First-principles data

crystal & space group & system & experiment & functional & remark & result \\
\hline
KNaC2N2 & Pmc21 & - & - & MGGAC & doubtful & mean electron mass 1.97 electron masses \\
SrCaCd4O6 & C2 & - & - & PBEsol & - & mean electron mass 0.22 electron masses \\
ZnAl2SnO6 & P-3m1, trigonal & - & - & LDA & doubtful: it includes the strain energy of another functional's geometry & energy of formation -2.41 eV per atom \\
IrSnSe4 & P-1, triclinic & - & - & LDA & - & theoretical band gap 0.00 eV \\
Cs2KCuF6 & Fm-3m & - & - & PBEsol & - & net moment 0.20 μB per atom \\
YNb2Ge2 & I4/mmm, tetragonal & - & - & PET-OMat-S (machine-learned potential) & - & bulk modulus 122 GPa \\
chalcostibite CuSbS2 & Pnma & +1% uniaxial strain along [001] & unstrained CuSbS2 (Pnma): thermal conductivity = 1.5 W/(m K) (300 K) & PET-OMat-S (machine-learned potential) & - & mean lattice thermal conductivity at 300 K 2.363 W/(m K); mean lattice thermal conductivity at 300 K with a single isotope of each element 2.369 W/(m K) \\
HfSn2S3Se3 & P3m1 & - & - & HSE06+D3(BJ) & - & theoretical band gap 1.33 eV \\